DFT results

[LAK] InGa2AlO6 (Cm) (remark: doubtful: it includes the strain energy of another functional's geometry): formation energy = -2.41 eV per atom
[r2SCAN+rVV10] monoclinic TaWS₄ (P2₁/m), at 6 gigapascals: volume = 17.5 Å³ per atom
[HSE06@PBE] orthorhombic ZnBe₃O₄ (Amm2), +0.75% axial strain in the [010] direction: calculated band gap = 5.44 eV
[DFT-r2SCAN] tetragonal HgPbCs₂Br₆ (P4/mmm): lattice constant a = 5.831 Å, lattice constant c = 11.36 Å, density = 4.957 g/cm³, mean distance to the nearest neighbour = 3.053 Å
[DFT-PBEsol] tetragonal RbCsClI (P4mm), (001) biaxial strain, ε = -2.4%: energy relative to the unstrained cell = 5.593 meV/atom, mean in-plane stress, positive in tension = -0.790 GPa
[HSE06@PBE] monoclinic SnSiSe₄ (C2), ε_biax = -4.5% in the (010) plane, all other strains zero: calculated band gap = 1.61 eV
[DFT-PBEsol] BaSrZr2O6 (P4/mmm): shear modulus (Hill average) = 95.21 GPa, Young's modulus (Hill average) = 239.2 GPa, elastic constant C11 = 331.3 GPa, elastic constant C12 = 80.69 GPa, elastic constant C13 = 78.69 GPa
[DFT-PBEsol] tetragonal Zr₂CaBaO₆ (P4/mmm): formation energy = -3.28 eV per atom
[MACE-MPA-0+D3(BJ) (machine-learned potential)] trigonal Ga₂TeSe (P3̄m1): bulk modulus = 32 GPa
[DFT-PBEsol] CsO (Immm), +3% uniaxial strain along [001]: mean electron effective mass = 0.59 electron masses
[PET-OMat-S (machine-learned potential)] Y2Sc3InSb6 (Cm): volume = 27.8 Å³ per atom
[WC] AlSb: calculated smallest direct gap = 1.425 eV [experimental value: smallest direct gap = 2.22 eV (zincblende, 298 K, electroreflectance)]
[DFT-HSE06] trigonal SiGe (P3̄m1): calculated smallest direct gap = 1.394 eV
[PET-MAD-S 1.6 (machine-learned potential)] spinel Co₃S₄, (110) biaxial strain, ε = -1.5%: volume = 13.9 Å³ per atom [experimental value: unstrained Co3S4 (Fd-3m): volume = 14.84 Å³/atom (diffraction)]
[DFT-PBEsol] hexagonal AlGaIn₂O₆ (P6̄m2), (0001) biaxial strain, ε = +0.5%: volume = 11.5 Å³ per atom
[PET-MAD-S 1.6+D3(BJ) (machine-learned potential)] monoclinic Ga₄PAs₂Sb (Cm): lowest optical phonon at the zone centre (negative if imaginary) = 57.93 cm⁻¹